formula; space group; case; measured; theory; calculated band gap [eV]
rhombohedral In5P4As; R3m, rhombohedral; applied [0001]–[1-100] shear of +2.25%; -; r²SCAN; 0.7
orthorhombic Ga4PAs3; Amm2, orthorhombic; -; Ga4PAs3 (alloy, F-43m): band gap = 1.72 eV (film, photoluminescence); PBE0@PBE; 2.2
Ti2NbVSi8; C222; +6.75% shear strain between [010] and [100]; -; GGA-PBE; 0.0
marcasite-type RuAs2; Pnnm; -; band gap = 0.69 eV (powder, temperature-dependent resistivity); revPBE; 0.5